DFT results

[DD-RSH-CAM with spin-orbit coupling] delta-WO3: calculated VBM–CBM gap = 3.9 eV [experimental value: band gap 2.6 eV (δ (triclinic), before transition to ε phase near -40 C)]
[HSE06] PbSn3O8 (P-3m1): calculated VBM–CBM gap = 2.8 eV
[HSE06] Tb2Te2Se (Pnma) (remark: 4f levels left out): calculated VBM–CBM gap = 0.8 eV
[HSE06] MgTa2O6 (P321): calculated VBM–CBM gap = 5.2 eV [experimental value: MgTa2O6 (P42/mnm): band gap 4.28 eV (absorption edge in optical transmission)]
[HSE06+D3] W3O8(SO4) (P1): calculated VBM–CBM gap = 2.7 eV
[r²SCAN] Cu3Sn (Pm-3m): calculated VBM–CBM gap = 0.0 eV [experimental value: Cu3Sn (phase not stated): band gap 0 eV (a metal, no gap)]
[HSE06] MoO2Cl2 (Fmm2): calculated VBM–CBM gap = 3.3 eV
[r²SCAN+rVV10] MgZn2As2 (P-3m1): calculated VBM–CBM gap = 0.5 eV